Simulation summary

compound	space group	experiment	method	volume [Å³ per atom]
Ca₂Au₂O₃	Pmma, orthorhombic	-	r2SCAN	16
AcSbS₃	P2₁/c, monoclinic	-	r²SCAN+rVV10	26
ZrO(C₂O₄)	Pnma, orthorhombic	-	r²SCAN+rVV10	10
CsFe2O4	P6322	-	r²SCAN+U	18
MoMnFe	P4122	-	r2SCAN	13
Mn₂Al₃	P4₁32, cubic	-	r2SCAN	14
NaHF₂	R-3m, rhombohedral	volume 11.98 Å³/atom (diffraction)	r2SCAN	12
AlRuO₃	C2/m, monoclinic	-	r2SCAN	11
MgTi₂Au	P4/nmm, tetragonal	-	r2SCAN	18
AgSn₂Bi₃	P3m1, trigonal	-	r²SCAN+rVV10	32
NaScGeS₄	C2/m, monoclinic	-	r²SCAN+rVV10	23
SrNi₂C₂	P4/mbm, tetragonal	-	r2SCAN	16